Calculated properties

Compound & Symmetry & Theory & Highest energy above the Pourbaix hull per N atom at pH 1 for potentials from −0.5 to 0 V [eV] \\
\hline
Ta$_{8}$CN$_{7}$ & No. 225 & derived from a Pourbaix diagram (r²SCAN, with tabulated energies of ions and oxides) & 3.75 \\